InLa2CaS in P4/mmm was studied in HSE06 hybrid DFT, where its volume per atom equals 32.4 Å³ per atom.

VMoS2Se2 in P3m1 was studied in optB86b-vdW, where its volume per atom equals 18.8 Å³ per atom.

Within GGA-PBEsol, In5AlAs3Bi3 in P3m1 (uniaxial [11-20] strain of -2%) is found to have a volume per atom of 31.6 Å³ per atom.

HgPb6Se7 in I4/mmm was studied in optB88-vdW, where its volume per atom equals 30.2 Å³ per atom.

Within GGA-PBEsol, AgCs3Te in P6_3/m (uniaxial [0001] strain of -0.5%) is found to have a volume per atom of 46.2 Å³ per atom.

Within r2SCAN meta-GGA, NbW in P2_1/m is found to have a volume per atom of 16.8 Å³ per atom.

Within r2SCAN meta-GGA, WO3 (tungsten trioxide) in Im-3 is found to have a volume per atom of 13.0 Å³ per atom. When WO3 (P21/c) is measured, the volume is 13.24 Å³/atom (diffraction).

Ni2MoSi3 in R3m was studied in MACE-MPA-0 (machine-learned potential), where its volume per atom equals 13.9 Å³ per atom.

Within r2SCAN meta-GGA, L12 CoNi3 (ε_biax = +0.8% in the (001) plane) (remark: doubtful: the cells may be in different spin or electronic states, so their differences needn't come from the stated change) is found to have a volume per atom of 10.6 Å³ per atom.

GaS2 in P1 was studied in r2SCAN meta-GGA, where its volume per atom equals 23.0 Å³ per atom.

Within vdW-DF2, Mn2Sr2OSe2F2 in I4/mmm is found to have a volume per atom of 19.3 Å³ per atom.

Within MACE-MPA-0 (machine-learned potential), V4In3 in P6/mmm (remark: not the ground state) is found to have a volume per atom of 18.4 Å³ per atom.

Bi3Y4Sb in Cmmm was studied in HSE06 hybrid DFT, where its volume per atom equals 30.9 Å³ per atom.

WTi4 in R-3m was studied in GGA-PBEsol, where its volume per atom equals 16.2 Å³ per atom.

Bi2O2S (bismuth oxysulfide) in P-3m1 (ε_biax = +1% in the (0001) plane) was studied in SOGGA11, where its volume per atom equals 18.5 Å³ per atom.

Within r²SCAN+D3(BJ), SiSe2 (silicon diselenide) in Ibam (at 6 GPa) is found to have a volume per atom of 22.4 Å³ per atom.

Li2RbF3 in Immm was studied in AM05 (remark: doubtful: it relaxed to a cell whose proportions differ from the given one's by over 8%), where its volume per atom equals 12.5 Å³ per atom.

TaNbCSe2 in C2/m was studied in HSE06+D3(BJ), where its volume per atom equals 16.2 Å³ per atom.

Within HSE06 hybrid DFT, In2NiY in Cmcm is found to have a volume per atom of 20.6 Å³ per atom. Experiment gives it a volume of 20.52 Å³/atom (diffraction).

CaMgSeS in Amm2 (-2.4% uniaxial strain along [010]) was studied in rSCAN, where its volume per atom equals 23.5 Å³ per atom.

Within r2SCAN meta-GGA, In4P2AsSb in P3m1 (at 1 GPa) is found to have a volume per atom of 28.2 Å³ per atom.

SnPb2Se2Te in P-3m1 (ε_biax = +4.5% in the (10-10) plane) was studied in SevenNet-0 (machine-learned potential), where its volume per atom equals 32.2 Å³ per atom.

NaICl in P1 was studied in GGA-PBEsol, where its volume per atom equals 31.7 Å³ per atom.

SrCaGe2TeS3 in Pm was studied in r²SCAN+rVV10, where its volume per atom equals 25.7 Å³ per atom.